tetragonal Pb3Sn2S3Se2(110) surface (space group I4mm), 8.9 Å film
functional: WC
theoretical smallest direct gap: 0.759 eV

HfTeSe4 (space group C2/m), sheet, 2 layers
functional: HSE03+SOC
theoretical smallest direct gap: 1.033 eV
hole mass (harmonic mean over directions): 0.211 m_e

tetragonal barium calcium telluride (BaCaTe4) (space group P4/nbm), (100)-oriented surface, 13.8 Å film
functional: DFT-HSE06
theoretical smallest direct gap: 1.755 eV

monoclinic B5As3Sb2(100) surface (space group C2), 7.8 Å film
functional: r2SCAN+D3(BJ)
theoretical smallest direct gap: 0.480 eV

monoclinic MgSnPAs (space group Cc)
functional: GW (G0W0 from PBEsol)
theoretical smallest direct gap: 1.559 eV

monoclinic aluminum niobate(010) surface (space group C2/c), 10.1 Å film
functional: DFT-HSE06
theoretical smallest direct gap: 4.560 eV

lead tin selenide (Pb3Sn2Se5), slab cut parallel to the (010) plane, about 9 Å thick ({100} on the underlying cubic axes)
functional: DFT (LDA)
theoretical smallest direct gap: 0.477 eV

monoclinic silver lead bromide (Ag2PbBr4) (space group C2/m), (110)-oriented surface, 12.7 Å film
functional: DFT-HSE06
theoretical smallest direct gap: 3.557 eV

hexagonal Zn3Se2Te(10-10) surface (space group P63mc), 3.5 Å film
functional: DFT-HSE06
theoretical smallest direct gap: 2.865 eV

InAlS2 (space group C2), (100) surface, 20.0 Å film
functional: HSEsol
theoretical smallest direct gap: 1.600 eV

tetragonal In4AlP4As(100) surface (space group I-4m2), 4.1 Å film
functional: DFT-PBEsol
theoretical smallest direct gap: 1.571 eV

orthorhombic rubidium palladium oxide (Rb2PdO2) (space group Immm), (010)-oriented surface, 6.1 Å film
functional: DFT-PBEsol
theoretical smallest direct gap: 0.445 eV

SrSeO3 (space group P21/m)
functional: DFT-HSE06
theoretical smallest direct gap: 5.202 eV

MgCd3S2Se2 (space group R3m), (11-20) surface, 4.2 Å film
functional: DFT-HSE06
theoretical smallest direct gap: 3.204 eV

trigonal cesium rubidium platinum carbide (CsRbPtC2) (space group P3m1), (11-20)-oriented surface, 8.2 Å film
functional: HSE12
theoretical smallest direct gap: 1.639 eV

trigonal scandium aluminum nitride (ScAl5N6) (space group P31m)
functional: r2SCAN+D3(BJ)
theoretical smallest direct gap: 4.374 eV

orthorhombic radium silver tin selenide (RaAg2SnSe4) (space group I222), (001)-oriented surface, 8.5 Å film
functional: HISS
theoretical smallest direct gap: 2.356 eV

orthorhombic Al2AsSb(010) surface (space group Pmc21), 21.7 Å film
functional: HLE16
theoretical smallest direct gap: 1.242 eV

hexagonal Ga2TeSe (space group P63mc), two-dimensional (2D) nanosheet, 1 layer
functional: GW (G0W0 from r2SCAN)
theoretical smallest direct gap: 2.826 eV
experiment: GaTe0.5Se0.5 (alloy, monoclinic, C2/m): band gap 1.8 eV (nanostructure, photoluminescence)

MgCd4O5 (space group I4/mmm), (110) surface, 9.3 Å film
functional: HISS
theoretical smallest direct gap: 2.471 eV

tetragonal RaAgSF(100) surface (space group P4/nmm), 6.4 Å film
functional: TASK
theoretical smallest direct gap: 2.918 eV

tetragonal strontium calcium oxide (SrCaO2) (space group P4/mmm), (110)-oriented surface, 22.3 Å film
functional: DFT-HSE06
remark: doubtful: two programs disagree under PBEsol
theoretical smallest direct gap: 3.674 eV

trigonal LaHfSbO6(11-20) surface (space group P312), 10.8 Å film
functional: TM
theoretical smallest direct gap: 3.008 eV

orthorhombic magnesium cadmium sulfide (Mg2CdS3) (space group Fdd2), (010)-oriented surface, 12.1 Å film
functional: DFT-HSE06
theoretical smallest direct gap: 3.716 eV

trigonal Hf2CN4(11-20) surface (space group P-3m1), 3.5 Å film
functional: DFT-HSE06
theoretical smallest direct gap: 2.678 eV

monoclinic SrSbS2I (space group P21/m)
functional: DFT-r2SCAN
theoretical smallest direct gap: 2.404 eV

CdGa2SnO6 (space group C2/c)
functional: DFT-HSE06
theoretical smallest direct gap: 3.558 eV

tetragonal RbKBrI(110) surface (space group P4/mmm), 3.5 Å film
functional: DFT (LDA)
theoretical smallest direct gap: 3.889 eV

BeCN2, slab cut parallel to the (100) plane, about 9 Å thick (on the ordered crystal's own axes), with Si for the outermost C
functional: DFT (LDA)
theoretical smallest direct gap: 0.443 eV

cubic cesium rubidium gallium fluoride (Cs2RbGaF6) (space group Fm-3m), (110)-oriented surface, 9.7 Å film
functional: DFT-HSE06
theoretical smallest direct gap: 6.906 eV

hexagonal lithium strontium phosphide (LiSrP) (space group P-6m2), (11-20)-oriented surface, 10.6 Å film
functional: HISS
theoretical smallest direct gap: 1.149 eV

trigonal magnesium manganese oxide (MgMn2O8) (space group P-3m1), two-dimensional (2D) nanosheet, 3 layers
functional: r2SCAN+D3(BJ)
theoretical smallest direct gap: 1.923 eV